DFT results

GGA-PBEsol predicts that simple cubic elemental bismuth has a density of states within about 0.2 eV of the Fermi level of 0.562 states/eV per atom and a mean Fermi velocity of 16.54 10⁵ m/s.

LDA predicts that CsCaH<sub>3</sub> (caesium calcium hydride) in Pm-3m ((111) plane strained biaxially by +2%, remaining dimensions unchanged) has a mean distance to the nearest neighbour of 2.448 Å, a shortest distance from H to its first shell of neighbours of 2.264 Å and a longest distance from H to its first shell of neighbours of 2.264 Å.

PET-MAD-S 1.6+D3(BJ) (machine-learned potential) predicts that BiTeCl (bismuth tellurium chloride) in P6<sub>3</sub>mc has a formation energy of -0.73 eV/atom. When it is measured, the formation enthalpy is -165 kJ/mol (give or take 0.023, at 298 K, from vapour pressures).

GGA-PBEsol gives NaMnO2 in P-1 a volume of 10.7 Å³/atom. In the lab, NaMnO2 (C2/m) shows a volume of 10.70 Å³/atom (diffraction).

GGA-PBEsol predicts that BiSb (bismuth antimonide) in P2/c (-0.5% (001) biaxial strain) has an energy relative to the unstrained cell of 0.631 meV/atom and a mean in-plane stress, positive in tension of -0.623 GPa.

PET-OMat-S (machine-learned potential) gives Ti<sub>2</sub>Ni<sub>2</sub>GeSi<sub>3</sub> in Pm a lowest optical phonon at the zone centre (negative if imaginary) of -38.54 cm⁻¹.

LDA predicts that PbZnS<sub>2</sub> in Cm (+0.75% (010) biaxial strain) has a mean electron effective mass of 0.20 m_e.

r²SCAN gives Al4Br7 in R-3m a formation energy of -0.87 eV/atom.

GGA-PBE predicts that Co<sub>3</sub>AuP<sub>6</sub> in R-3m has a largest spin moment on one atom of 0.000 μB.

GGA-PBEsol predicts that MnCo<sub>6</sub> in Cmcm (remark: doubtful) has a density of states within about 0.4 eV of the Fermi level of 1.407 states/eV per atom, a spin polarisation near the Fermi level of -24.37 % and a largest spin moment on one atom of 1.300 μB.

GGA-PBE gives Pt<sub>4</sub>Pd<sub>2</sub>Si<sub>3</sub> in Amm2 (under +1.12% shear between [010] and [100]) a mean distance to the nearest neighbour of 2.457 Å, a shortest distance from Si to its first shell of neighbours of 2.393 Å and a longest distance from Si to its first shell of neighbours of 2.926 Å.

rev-vdW-DF2 predicts that GeSc<sub>4</sub>Te<sub>7</sub> in P-3m1 (-1.6% (0001) biaxial strain) has a lattice constant a of 4.062 Å, a lattice constant c of 23.98 Å, a density of 5.553 g/cm³, a mean distance to the nearest neighbour of 2.873 Å, a shortest distance from Te to its first shell of neighbours of 2.824 Å and a longest distance from Te to its first shell of neighbours of 3.035 Å.

GGA-PBE predicts that Pd4Se3S5 in R3 (-0.8% biaxial strain in the (0001) plane) has a volume of 18.8 Å³/atom.

PET-MAD-S 1.6 (machine-learned potential) gives Rb<sub>2</sub>Mg<sub>2</sub>SbBi in P4mm (-1% uniaxial deformation along [001]) (remark: without LO-TO splitting) a highest zone-center phonon frequency of 256 cm-1.

GGA-PBEsol gives Li<sub>2</sub>NbBiO<sub>6</sub> in R3 (-1.5% (0001) biaxial strain) an energy relative to the unstrained cell of 4.501 meV/atom and a mean in-plane stress, positive in tension of -3.713 GPa.

r²SCAN predicts that Hf<sub>2</sub>Si<sub>3</sub>C<sub>4</sub>Ge in R3m (remark: doubtful: it includes the strain energy of another functional's geometry) has a formation energy of -0.13 eV/atom.